Calculated properties

At the HSE06+D3(BJ) level, A7 P in R-3m (-3% biaxial strain in the (0001) plane) shows a calculated band gap of 0.0 eV. As measured, unstrained P (black phosphorus (orthorhombic), Cmce) has a band gap of 0.33 eV (4.4 K, scanning tunneling spectroscopy). According to LDA, Hg4ZnSe5 in R-3m (remark: doubtful: it includes the strain energy of another functional's geometry) has an energy of formation of -0.2 eV per atom. At the r2SCAN level, La5Cd2Sn in I4/mcm shows a lattice constant a of 8.820 Å, a lattice constant c of 13.33 Å, a density of 6.648 g/cm³, a mean distance to the nearest neighbour of 3.267 Å, a shortest distance from La to its first shell of neighbours of 3.278 Å and a longest distance from La to its first shell of neighbours of 3.523 Å. At the PBEsol level, magnesium cadmium zinc telluride (MgCd2Zn3Te6) in Pmm2, #25 shows a hole mass (harmonic mean over directions) of 0.227 m_e, a shear modulus (Hill average) of 17.35 GPa, a Young's modulus (Hill average) of 46.06 GPa, a Poisson's ratio (Hill average) of 0.327 and a longitudinal speed of sound in a polycrystal of 3.524 km/s.